DFT results

(0 1 0)-oriented ordered Hf0.5Ti0.5O2 surface (No. 11), 3.6 Å film; HSE06; ionization potential 8.89 eV
In2AlP2As (P3m1), Ge substituting for Al, 1 in 4; r2SCAN (remark: doubtful: the moment doesn't fit the electron count, so bands are partly filled on this k-mesh); net spin moment of the cell 0.557 μB; largest spin moment on one atom 0.097 μB
Nb2O5 (Pmmn), (010) surface, 12.9 Å film; RPBE; ionization potential 5.63 eV [lab value: Nb2O5 (phase not stated): ionisation energy = 7.79 eV]
MnP-type PtGe (Pnma); SevenNet-0 (machine-learned potential); formation energy -0.49 eV per atom [lab value: formation enthalpy = -91 kJ/mol, or -0.47 eV per atom (by direct synthesis calorimetry)]
(11-20)-oriented CdHgSeTe surface (No. 160), 8.9 Å film; HSEsol; electron affinity 4.11 eV
Al6PAs3Sb2 (No. 8), neutral vacancy on the arsenic sublattice (site 2 of 3), 36-atom cell, from the pure elements; PET-OMat-S (machine-learned potential); formation energy 3.77 eV
(10-10)-oriented Pb3SeTe2 surface (No. 164), 11.8 Å film; PBE; mean distance to the nearest neighbour 3.043 Å; distance between the film's outermost nuclei 10.73 Å; shortest distance between two atoms 2.898 Å
SnBiSbSe4 (No. 160), neutral vacancy on the bismuth sublattice, 28-atom cell, from the pure elements; r2SCAN (remark: doubtful: it includes the strain energy of another functional's geometry); formation energy 2.09 eV
CuAu-ordered GaP0.5As0.5 (No. 115), neutral vacancy on the gallium sublattice, 32-atom cell; PBEsol; mean outward shift of the defect site's first shell of neighbours -0.262 Å; largest shift of a host atom 0.386 Å
Co3Au (Pm-3m); MACE-MPA-0 (machine-learned potential); shear modulus (Hill average) 83.72 GPa; Young's modulus (Hill average) 217.5 GPa; highest zone-centre vibration of the computed cell 199.8 cm⁻¹; energy of mixing from Au and Co in the Fm-3m structure 181.7 meV/atom; Poisson's ratio (Hill average) 0.299; longitudinal speed of sound in a polycrystal 4.883 km/s
platinum dibismuthide (No. 157), palladium substituting for platinum, 1 in 9; PBE; lattice constant a 6.683 Å; lattice constant c 6.284 Å; mean distance from the doped site to its 8 nearest neighbours 2.886 Å; change in volume per atom -0.258 %
CdMnS2 (No. 31); PBE; formation energy -0.60 eV per atom